Computed values

According to DFT-r2SCAN, Sc6Ba5O14 [Cmc21, No. 36] has a volume of 18.4 Å³ per atom. At the DFT-PBEsol level, Ni16La7 [I-42m, No. 121] shows a volume of 16.0 Å³ per atom. Experiment gives Ni16La7 (I-42m) a volume of 17.06 Å³/atom (diffraction).